Calculated properties

DFT-r2SCAN predicts that Sr2ScUO6 (Fm-3m, #225) has a site magnetic moment (max.) of 0.86 μ_B, a spontaneous magnetization of 0.00 T and a ferromagnetic stabilization energy relative to the lowest competing magnetic order of 0.0 meV per magnetic atom.
an optimally tuned hybrid with spin-orbit coupling gives SrCdO2 (R-3m, #166) a computed band gap of 3.62 eV.
DFT-PBE predicts that K4Th3O8 (R-3m, #166) has a crystal density of 5.43 g/cc and a cohesive energy per atom of 5.86 eV/atom.
DFT-r2SCAN predicts that YNi2O6 (P-31m, #162) has a ΔEf of -1.60 eV/atom.
r2SCANh predicts that LuZr2O5F (Imm2, #44) has a volume per atom of 11.5 A^3/atom.
DFT-PBE gives Bi5Br9F6 (P3, #143) a ΔEf of -1.38 eV/atom.
DFT-r2SCAN predicts that Rb2PtHg (Fm-3m, #225) has a volume per atom of 33.2 A^3/atom.
r2SCAN+rVV10 predicts that Eu2Bi2Te2S3 (P-3m1, #164) has a volume per atom of 29.1 A^3/atom.
DFT-r2SCAN gives Li2AuF6 (P42/mnm, #136) a ΔEf of -2.03 eV/atom.
r2SCAN+rVV10 predicts that Li2BeGeO4 (P21/c, #14) has a volume per atom of 9.4 A^3/atom.
RPBE predicts that YPtAl (P-62m, #189) (compare: structure) has an Eg (RPBE) of 0.00 eV.
DFT-r2SCAN gives TaVW4C3 (Cm, #8) a K0 of 327 GPa.
DFT-HSE06 gives titanite-type CaAlTaO5 a computed Eg (direct) of 5.65 eV.
PET-MAD, in a cluster expansion on structures that the potential relaxed and DFT didn't gives LuScPt2In (P42/mnm, #136) (pair: Lu Sc) a fraction of antisite defects at 1000 K (ML potential cluster expansion) of 50 % and a cluster-expansion ordering energy based on a machine-learned interatomic potential of -5 meV/atom.
Experimentally, CaMg2N2 (P-3m1) has a band gap of 3.2 eV (trigonal P-3m1, powder, 300 K, diffuse reflectance). GW (G0W0@r2SCAN) gives CaMg2N2 (P-3m1, #164) (start: r²SCAN) a computed band gap of 3.82 eV.
DFT-PBE gives LaAsO3 (P21/m, #11) a crystal density of 6.00 g/cc, an energy above the lowest-energy combination of other phases of -32 meV/atom and a cohesive energy per atom of 5.74 eV/atom.
PBE0 gives RbF3 (R-3m, #166) a magnetic moment per atom of 0.00 μ_B/atom.
DFT-PBE predicts that PrRe2Si2 (Imma) has a K0 of 142 GPa.
Experiment gives TaS2 (Fmm2) a volume of 35.06 Å³/atom (diffraction). r2SCAN+rVV10 predicts that 1T-TaS2 (P-3m1) has a volume per atom of 19.5 A^3/atom.
r2SCAN+U predicts that MnFeAlO4 (Imma, #74) has a volume per atom of 10.5 A^3/atom.
DFT-r2SCAN predicts that HfMoO4(SeO3) (P3) has a magnetic moment per atom of 0.00 μ_B/atom.
In the lab, Sr(N3)2 (Fddd) shows a formation enthalpy of 8.8 kJ/mol (298 K). DFT-r2SCAN gives Sr(N3)2 (Fddd, #70) a ΔEf of -0.23 eV/atom.
DFT-r2SCAN gives La2W2C3 (C2/m) a volume per atom of 16.8 A^3/atom.
DFT-HSE06 predicts that Ca2Be2ZrN4 (P21/c, #14) has a computed band gap of 2.13 eV.